Calculated properties

formula & symmetry & case & functional & remark & bulk modulus [GPa] & expt. \\
\hline
CoPt$_{2}$Si$_{6}$ & P$\bar{3}$m1 & - & PET-OMat-S (machine-learned potential) & - & 150 & - \\
AlMoRu$_{2}$ & Fm$\bar{3}$m & - & PBE & - & 244 & - \\
WC-type TaC & P-6m2 & - & PBEsol & - & 311 & TaC (Fm-3m): bulk modulus = 330 GPa (298 K, isothermal) \\
NiPtRu$_{2}$ & P$\bar{6}$m2 & - & PET-OMat-S (machine-learned potential) & - & 263 & - \\
InN$_{2}$Sc & P4/mmm & - & LDA & - & 210 & - \\
simple cubic Se & Pm-3m & - & LDA & - & 87 & Se (hexagonal, P3121): bulk modulus = 9.27 GPa (piston displacement) \\
HfMo$_{2}$ScW$_{2}$ & Imm2 & - & PET-MAD-S 1.6 (machine-learned potential) & - & 165 & - \\
AgCr$_{2}$CuO$_{4}$ & C2/m & - & SevenNet-l3i5+D3(BJ) (machine-learned potential) & - & 139 & - \\
AsB$_{2}$Ga$_{2}$Sb$_{3}$ & Pm & - & MACE-MPA-0 (machine-learned potential) & - & 70 & - \\
2H-MoSe$_{2}$ & - & at 1 GPa & rev-vdW-DF2 & - & 58 & MoSe2 (P63/mmc) at ambient pressure: bulk modulus = 45.7 GPa \\
CrO$_{9}$W$_{2}$ & Cmmm & - & MACE-MPA-0 (machine-learned potential) & - & 135 & - \\
VFeP & F-43m & - & PET-OMat-S (machine-learned potential) & - & 205 & - \\
Nb & - & - & MS2 & - & 183 & bulk modulus = 170.3 GPa (bcc, polycrystal, 298 K) \\
Ga$_{4}$La$_{2}$NiPd & Amm2 & - & PET-OMat-S (machine-learned potential) & - & 80 & - \\
AuCu3-type Bi$_{3}$La & - & - & WC & - & 60 & - \\
Li2AsBiO6 & R3 & - & PET-OMAD-S+D3(BJ) (machine-learned potential) & - & 82 & - \\
Al$_{2}$CuPt & P2/m & - & MACE-MPA-0 (machine-learned potential) & - & 150 & - \\
CrCuSe$_{4}$Ti & Ima2 & - & MACE-MPA-0 (machine-learned potential) & doubtful & 67 & - \\
Al$_{2}$GaInSb$_{4}$ & Cm & - & LDA & - & 54 & - \\
rock-salt NbC & Fm-3m & - & PBE & - & 302 & bulk modulus = 300 GPa (room-temperature experiment of Brown et al. 1966) \\
Pt$_{2}$S$_{6}$Sn & P$\bar{3}$m1 & - & PBE+D3(BJ) & - & 50 & - \\
CoFe$_{2}$Ni$_{2}$Pt$_{3}$ & Pmmm & - & MACE-MPA-0 (machine-learned potential) & - & 220 & - \\
InS & P$\bar{6}$m2 & on the lattice of InSe & PET-OMat-S+D3(BJ) (machine-learned potential) & - & 14 & - \\
Cd$_{4}$HgTe$_{5}$ & Imm2 & - & MACE-MPA-0 (machine-learned potential) & - & 34 & - \\
Ni$_{3}$SbSn$_{3}$ & Cm & - & PET-OMat-S (machine-learned potential) & - & 100 & - \\
Cu & Fm-3m & - & revPBE & - & 126 & bulk modulus = 137 GPa \\
BaFSbZn & P4/nmm & on the lattice of BaZnAsF & PBE & - & 69 & - \\
Al$_{2}$CoPt & Fm$\bar{3}$m & - & optB88-vdW & - & 176 & - \\
In$_{3}$La & Pm$\bar{3}$m & - & PW91 & - & 47 & - \\
Ca$_{4}$CdHgLi$_{2}$ & R$\bar{3}$m & - & PBE & - & 31 & - \\
AuCu3-type YTl3 & Pm-3m & - & PET-OMat-S (machine-learned potential) & - & 45 & - \\
ScLuO3 & P3m1 & - & SevenNet-l3i5+D3(BJ) (machine-learned potential) & doubtful: the cell is unstable against strain in DFT & 165 & - \\